Calculated properties

## AgCo (P-6m2)
r²SCAN results
magnetic moment: 0.9 μB per atom

## GaAl4As5 (R3m)
PET-OMat-S (machine-learned potential) results
shear modulus (Hill average): 39.50 GPa
Young's modulus (Hill average): 98.63 GPa

## TaNb3O8 (C2/m)
revPBE results
remark: doubtful: it includes the strain energy of another functional's geometry
formation energy: -2.4 eV per atom

## CdNi2Br6, sheet, -2% uniaxial strain in its plane, at right angles to a shortest lattice vector
PBEsol results
ionization energy: 6.0 eV

## Sc2FeAlO6 (C2/m)
PBE results
remark: doubtful: it includes the strain energy of another functional's geometry
formation energy: -2.4 eV per atom

## rock-salt ZrC
PBE results
density of states at the Fermi level: 0.153 states/eV per atom
mean Fermi velocity: 5.471 10⁵ m/s

## MoP (P63/mmc)
PBEsol results
volume: 14 Å³ per atom
experiment: MoP (P-6m2): volume = 14.35 Å³/atom (diffraction)

## beta1-Ni3Si, (001)-plane biaxial strain: -1%
WC results
remark: doubtful
density of states within about 0.2 eV of the Fermi level: 0.446 states/eV per atom

## Hf2S3Se (P3m1)
PBE+D3(BJ) results
bulk modulus: 39 GPa

## SrCaRu2O6 (P4/mmm)
PBEsol results
computed band gap: 0.0 eV

## wurtzite InSb (P63mc), -1% biaxial strain in the (11-20) plane
PBE results
lowest optical phonon at the zone centre (negative if imaginary): 27.77 cm⁻¹

## CSi3 (P3m1), (0001)-plane biaxial strain: +2.4%
PBE results
volume: 16 Å³ per atom

## Pb3Ge5S3Se5, atomically thin sheet
r2SCAN+rVV10 results
remark: doubtful
ionization energy: 5.3 eV

## HfNbN2 (P3m1)
LDA results
density of states within about 0.2 eV of the Fermi level: 0.679 states/eV per atom
mean Fermi velocity: 2.827 10⁵ m/s

## FeRu (P4/nmm), (001)-plane biaxial strain: +1.5%
PBEsol results
magnetic moment: 1.1 μB per atom

## CdHgSe2 (Cm)
Stillinger-Weber (force field) results
shear modulus (Hill average): 24.53 GPa
Young's modulus (Hill average): 63.68 GPa
Poisson's ratio (Hill average): 0.298
longitudinal speed of sound in a polycrystal: 3.490 km/s
transverse speed of sound in a polycrystal: 1.871 km/s
elastic Debye temperature: 205.1 K

## BaAu2PAs (I4mm)
PBEsol results
volume: 22 Å³ per atom

## hexagonal MgB2
LDA results
volume: 9 Å³ per atom
experiment: volume = 9.68 Å³/atom (diffraction)

## Tl2SiF6 (Fm-3m)
HSE06@PBE results
computed smallest direct gap: 6.032 eV

## ZrHfC2 (P4/mmm)
PBEsol results
density: 9.777 g/cm³
mean distance to the nearest neighbour: 2.319 Å
lattice constant a: 3.280 Å
lattice constant c: 4.638 Å
mean distance from the Hf site to its 6 nearest neighbours: 2.319 Å

## V2CN (P4/mmm), (110)-plane biaxial strain: -2.4%
LDA results
lowest optical phonon at the zone centre (negative if imaginary): 167.4 cm⁻¹

## AuNiO2 (P63/mmc), under uniaxial strain of -1.5% in the [1-100] direction
MACE-MPA-0 (machine-learned potential) results
volume: 12 Å³ per atom

## IrNiGe2 (Pmn21), (001)-plane biaxial strain: +2%
PBE results
lattice constant a: 3.705 Å
lattice constant b: 5.496 Å
lattice constant c: 6.001 Å
density: 10.77 g/cm³
mean distance to the nearest neighbour: 2.438 Å
shortest distance from Ir to its first shell of neighbours: 2.440 Å

## NiAuRuAl (Pmmm), P = 9 GPa
PBEsol results
density of states within about 0.2 eV of the Fermi level: 0.837 states/eV per atom
mean Fermi velocity: 2.573 10⁵ m/s

## ScAl3O6 (P-3m1), P = 8 GPa
HSE06 results
computed smallest direct gap: 6.188 eV

## In4PAs2Sb (P3m1), P3m1-type order, 30% pairs of dissimilar atoms
r²SCAN results
computed band gap: 0.0 eV

## PHF2 (P212121)
rev-vdW-DF2 results
remark: doubtful
electron effective mass: 0.99 electron masses

## Na2MgSn (P63/mmc), +2% uniaxial strain along [0001], other dimensions held
MACE-MPA-0+D3(BJ) (machine-learned potential) results
remark: without LO-TO splitting
highest zone-center phonon: 232 cm⁻¹

## ZrO2 (P42/nmc), (001)-plane biaxial strain: -1.2%
PBE results
lattice constant a: 3.568 Å
lattice constant c: 5.295 Å
density: 6.073 g/cm³
mean distance to the nearest neighbour: 2.059 Å
shortest distance from Zr to its first shell of neighbours: 2.059 Å
longest distance from Zr to its first shell of neighbours: 2.059 Å
experiment: unstrained ZrO2 (tetragonal, P42/nmc): a = 5.11 Å (face-centred fluorite-type cell), density = 6.1 g/cm³ (theoretical density)

## CoCu (P-6m2), (11-20)-plane biaxial strain: -0.8%
PBEsol results
volume: 11 Å³ per atom

## Ga4Al2P5As (Pmm2)
r2SCAN0+D4 results
computed band gap: 2.9 eV

## rock-salt NaF (Fm-3m)
PBE results
volume: 13 Å³ per atom
experiment: volume = 12.49 Å³/atom (341 K, diffraction)